Computed values

## ScTi₂Ir₉ (P4/mmm, #123), point defect Ag_{Ir} (site 1 of 4), x_Ag = 11.1%
DFT-r2SCAN results
cell length a: 3.901 angstrom
cell length c: 11.64 angstrom
average nearest-neighbor distance at the 12-coordinate dopant site: 2.813 angstrom
volume change per atom: 1.530 %

## hexagonal MnCoGe (P6₃/mmc, #194), point defect Zn_{Mn}, 1/12 substitution
DFT-r2SCAN results
cell length a: 4.069 angstrom
cell length c: 5.313 angstrom
average nearest-neighbor distance at the 14-coordinate dopant site: 2.692 angstrom
volume change per atom: -0.198 %

## La₂RhPt₃Si₄ (P4̄m2, #115)
DFT-r2SCAN results
cell length a: 4.250 angstrom
cell length c: 9.994 angstrom

## rock-salt GdP
DFT-PBEsol results
cell length a: 5.654 angstrom
ρ: 6.919 g/cm^3
average distance from each atom to its closest neighbor: 2.827 angstrom
shortest interatomic contact: 2.827 angstrom
experimental value: a = 5.709 Å, density 6.668 g/cm³ (X-ray)

## RhTaO₄ (P2/c, #13), point defect Ir_{Rh}, 1/4 substitution
DFT-r2SCAN results
cell length a: 4.530 angstrom
lattice parameter b: 5.705 angstrom
cell length c: 5.136 angstrom
average nearest-neighbor distance at the 6-coordinate dopant site: 2.043 angstrom
volume change per atom: 0.303 %

## ZrTiCu (P4/nmm, #129)
DFT-PBEsol results
cell length a: 3.365 angstrom
cell length c: 8.902 angstrom
ρ: 6.677 g/cm^3
average distance from each atom to its closest neighbor: 2.682 angstrom
mean nearest-neighbour (NN) distance of copper for a coordination number of 14: 2.949 angstrom

## MgC₂ (P4₂/mnm, #136), point defect Co_{Mg}, 1/16 substitution
DFT-HSE06 results
cell length a: 3.914 angstrom
cell length c: 4.890 angstrom
average nearest-neighbor distance at the 2-coordinate dopant site: 1.945 angstrom
volume change per atom: -1.869 %

## SrAl₄O₇ (C2/c, #15), point defect H_{O} (site 1 of 4), 1/28 substitution
DFT-r2SCAN results
cell length a: 13.05 angstrom
lattice parameter b: 9.106 angstrom
cell length c: 5.546 angstrom
average nearest-neighbor distance at the 2-coordinate dopant site: 1.765 angstrom
volume change per atom: 1.008 %